{"compound": "rhombohedral Mg2GaBiO6", "space_group": "R3", "method": "HSE06 hybrid DFT", "calculated band gap [eV]": 2.86}
{"compound": "hexagonal Mo2BP", "space_group": "P63/mmc", "system": "at the lattice parameters of Ta2BP", "method": "HSE06 hybrid DFT", "calculated band gap [eV]": 0.00}
{"compound": "trigonal ordered Mg0.125Cd0.875Te", "space_group": "P3m1", "method": "HSE06 hybrid DFT", "calculated band gap [eV]": 1.75}
{"compound": "trigonal SnSi2", "space_group": "P3m1", "system": "(0001) plane strained biaxially by +3.6%", "method": "HSE06 hybrid DFT", "calculated band gap [eV]": 0.35}
{"compound": "In4GaAs3Sb2", "space_group": "R3m", "system": "at 3 GPa", "method": "HSE06 hybrid DFT", "calculated band gap [eV]": 0.00}
{"compound": "BeZn3Se2Te2", "space_group": "Pmm2", "system": "at 3 GPa", "method": "DFT-LDA", "calculated band gap [eV]": 1.39}
{"compound": "chalcopyrite MgSiP2", "space_group": "I-42d", "method": "MS-B86bl", "calculated band gap [eV]": 1.69, "experimental value": "band gap 2.34 eV (chalcopyrite, UV-vis-NIR transmittance)"}
{"compound": "BaYPd2Al4", "space_group": "Amm2", "method": "HSE06 hybrid DFT", "calculated band gap [eV]": 0.00}
{"compound": "PtCd3", "space_group": "C2/m", "method": "r2SCAN meta-GGA", "calculated band gap [eV]": 0.00}
{"compound": "tetragonal Bi2O2Se", "space_group": "I4/mmm", "system": "(110) plane strained biaxially by -1.5%", "method": "PBEsol+D3", "calculated band gap [eV]": 0.36}
{"compound": "cubic AlNbO4", "space_group": "F-43m", "system": "under 8 GPa pressure", "method": "DD-r2SCANH", "calculated band gap [eV]": 9.30}
{"compound": "BeZnSe2", "space_group": "Pmc21", "method": "r2SCAN meta-GGA", "calculated band gap [eV]": 2.98}
{"compound": "rhombohedral InGa3As2Sb2", "space_group": "R3m", "method": "HSE06 hybrid DFT", "calculated band gap [eV]": 0.00}
{"compound": "Ru2CuPtO8", "space_group": "Immm", "system": "-1% biaxial strain in the (100) plane", "method": "r2SCAN meta-GGA", "calculated band gap [eV]": 0.00}
{"compound": "rhombohedral RbRhSe2", "space_group": "R3m", "method": "MS1", "calculated band gap [eV]": 1.31}
{"compound": "tetragonal Pb5SSe2Te2", "space_group": "I4mm", "method": "DFT (PBEsol)", "calculated band gap [eV]": 0.32}